Computed values

At the DFT-HSE06 level, BaHfSe3 (Pnma) shows a calculated energy gap of 1.60 eV. At the DFT-HSE06 level, MgZn4Te5 (I-4) shows a calculated energy gap of 2.50 eV. At the r2SCAN+U level, NiMn7O12 (C2/c) shows a calculated energy gap of 0.71 eV. According to DFT-HSE06, CaSiF6 (R-3) has a calculated energy gap of 10.16 eV. When MgZnO2 (alloy, P63mc) is measured, the band gap is 4.5 eV (film). According to DFT-HSE06, MgZnO2 (Cm) has a calculated energy gap of 3.83 eV. In experiments on La2Hf2O7 (pyrochlore, Fd-3m), the optical gap is 5.55 eV (film, indirect, annealed at 950 C, transmittance Tauc plot). According to DFT-HSE06, pyrochlore La2Hf2O7 (Fd-3m) has a calculated energy gap of 5.96 eV. At the DFT-r2SCAN level, ThPb (P4/mmm) shows a calculated energy gap of 0.00 eV. According to DFT-r2SCAN, FeTiSiO5 (C2/c) has a calculated energy gap of 1.06 eV. Experiment gives BaBi2Nb2O9 (I4/mmm) a band gap of 3.3 eV (tetragonal). According to DFT-HSE06, BaBi2Nb2O9 (I4/mmm) has a calculated energy gap of 2.87 eV. At the DFT-r2SCAN level, Na2Fe3O6 (P-1) shows a calculated energy gap of 0.75 eV. According to DFT-HSE06, BePO3F (P21) has a calculated energy gap of 8.50 eV. At the HSEsol level, Cu6W4S11 (P3m1) shows a calculated energy gap of 2.47 eV. According to an optimally tuned hybrid with spin-orbit coupling, LaScTeSe2 (Pnma) has a calculated energy gap of 1.83 eV. According to DFT-HSE06, RbK5O3 (I-4m2) has a calculated energy gap of 1.78 eV. As measured, BaFe2S3 (Cmcm) has a band gap of 0.16 eV (Arrhenius fit of resistivity). At the DFT-HSE06 level, BaFe2S3 (Amm2) shows a calculated energy gap of 2.02 eV. At the DFT-r2SCAN level, Zr2RuIn8 (P4/mmm) shows a calculated energy gap of 0.00 eV. According to DFT-HSE06, Ir2Te3 (Pbcn) has a calculated energy gap of 0.00 eV. At the DFT-HSE06 level, Li2Y2CdTe5 (R3m) shows a calculated energy gap of 1.14 eV. According to DFT-HSE06, RbKO (P4/nmm) has a calculated energy gap of 2.99 eV. According to PBE0, K2C3O4F6 (Pnnm) has a calculated energy gap of 8.40 eV. According to DFT-HSE06, SrSm2BeO5 (C2221) (remark: 4f levels left out) has a calculated energy gap of 5.29 eV. At the DFT-HSE06 level, CsYbBr3 (Pm-3m) shows a calculated energy gap of 2.99 eV. According to r2SCAN+rVV10, FrSrSb (P4/nmm) has a calculated energy gap of 1.46 eV. At the DFT-HSE06 level, BaPdO2 (P4/mmm) shows a calculated energy gap of 0.00 eV. According to r2SCAN+U, Fe2VO5 (Cmc21) has a calculated energy gap of 1.31 eV. At the an optimally tuned hybrid with spin-orbit coupling level, NaTl2O2F3 (R-3m) shows a calculated energy gap of 2.12 eV. At the DFT-r2SCAN level, Mn6AgZnC2 (Fm-3m) shows a calculated energy gap of 0.00 eV. At the DFT-HSE06 level, RbLuTeS (R3m) shows a calculated energy gap of 1.94 eV. According to DFT-HSE06, Bi2SnSe4 (R-3m) has a calculated energy gap of 0.74 eV. According to r2SCAN+U+rVV10, Co2CrBr6 (Pnnm) has a calculated energy gap of 1.09 eV. According to DFT-HSE06, VSbO5 (C2/c) has a calculated energy gap of 3.49 eV. At the DFT-r2SCAN level, Cs3AgNiO3 (I4mm) shows a calculated energy gap of 1.18 eV.